DFT results

- Ge$_{2}$N$_{2}$O (space group No. 36), (010) face, slab thickness = 11.7 Å: HSE ionization energy 7.5 eV
- SnGe$_{2}$S$_{3}$Se$_{3}$ (space group No. 157), sheet, 2 monolayers: HSE06@PBE (remark: doubtful) ionization energy 6.0 eV
- Cd$_{4}$MgSe$_{5}$ (space group No. 119), (100) face, slab thickness = 4.3 Å: PBE+D3(BJ) ionization energy 5.7 eV
- 3R-MoS$_{2}$ (space group No. 160), sheet, 2 monolayers: LDA (remark: doubtful) ionization energy 5.5 eV [observed: MoS2 (2H monolayer, P63/mmc): ionisation energy 6.02 eV (monolayer, UPS)]
- KSbS2 (space group C2/c), (001) surface, 8.9 Å film: GGA-PBE ionization energy 4.7 eV
- Sn$_{3}$Se$_{2}$Te (space group No. 71), (100) face, slab thickness = 4.4 Å: GGA-PBEsol ionization energy 4.4 eV
- AlInPSb (space group No. 156), (11$\bar{2}$0) face, slab thickness = 4.3 Å: r2SCAN+D3(BJ) ionization energy 5.5 eV
- CrBr$_{2}$ (space group No. 12), sheet, 4 monolayers: r2SCAN+rVV10 (remark: not the ground state) ionization energy 5.3 eV
- ZnMgO$_{2}$ (space group No. 160), (11$\bar{2}$0) face, slab thickness = 9.8 Å: GGA-PBE ionization energy 5.6 eV
- InSb, (110) film, about 12 Å thick, with arsenic in place of the outermost antimony: HSE06@PBE ionization energy 4.9 eV
- Ti$_{2}$CaSrO$_{6}$ (space group No. 121), (100) face, slab thickness = 8.1 Å: GGA-PBE ionization energy 6.3 eV
- InBiSe$_{3}$ (space group No. 160), sheet, 2 monolayers: PBE+D3(BJ) (remark: doubtful) ionization energy 5.3 eV